At the PBEsol level, MgVO3 in Cmcm ((100) biaxial strain, ε_∥ = +2.4%, ε_⊥ = 0) shows a largest on-site spin moment of 0.699 μB, an E_strain of 13.62 meV atom⁻¹ and an average of the two in-plane principal stresses (tension taken as positive) of 6.380 GPa.

Experiment gives RhFe (CsCl-type, Pm-3m) a saturation moment per atom of 1.85 μB (polycrystal, 52.0 at.% Rh; high-temperature ferromagnetic phase, extrapolated to 0 K, magnetization). According to r2SCAN, RhFe in I41/amd has a magnetization M of 2.0 Bohr magnetons per atom.

At the PBEsol level, HfWO4 in C2/m shows an atomic volume of 13 Å³ per atom.

In experiments on C15Bi2O15W3 (P-1), a = 6.927, b = 10.853, c = 17.25 Å (X-ray diffraction, on the paper's own axes). According to r2SCAN+rVV10, C15Bi2O15W3 in P-1 (external pressure of 0.5 GPa) has an a-axis length of 6.700 Å, a lattice constant b of 10.56 Å, a crystallographic density D_x of 4.111 g/cc, a mean nearest-neighbour distance of 1.316 Å, a shortest O–X distance (X in the first shell) of 1.143 Å and a distance from O to its farthest first-shell neighbor of 1.152 Å.

According to PET-OMat-S (machine-learned potential), CaCd2AsSb in P3m1 (using the CaMg2AsSb cell parameters) has a compression modulus of 48 GPa.

At the LDA level, VPt2S4Te2 in C2/m (remark: doubtful: it includes the strain energy of another functional's geometry) shows a heat of formation of -0.4 eV/atom.

Measurements on Ga0.8Al0.2Sb (alloy, F-43m) find a band gap of 0.94 eV (300 K, cast ingot, p-type 8.6e17 to 2.8e18 cm-3, optical). At the LAK level, ordered Ga0.8Al0.2Sb in Cm shows a calculated bandgap of 0.7 eV.

At the PBEsol level, NaMgBiI6 in P312 shows a calculated direct band gap of 2.641 eV.

According to PET-MAD-S 1.6 (machine-learned potential), PbSi7C3Ge5 in R3m has a heat of formation of 0.4 eV/atom.

In the lab, ZrRuSi (Fe2P type, P-62m) shows a band gap of 0 eV (a metal, no gap). At the PBEsol level, ZrRuSi in Ima2 shows a calculated bandgap of 0.0 eV.

At the PBEsol+SOC level, NbAu2Co in P4/mmm shows a near-Fermi-level density of states (DOS, window half-width ≈ 0.2 eV) of 1.363 states/eV per atom, a largest on-site spin moment of 1.097 μB and a maximum on-site orbital magnetic moment (absolute value) of 0.005 μB.

According to LDA, B4P3As in R3m (remark: without LO-TO splitting) has a highest phonon wavenumber at q = 0 (without LO–TO splitting) of 817 cm^-1.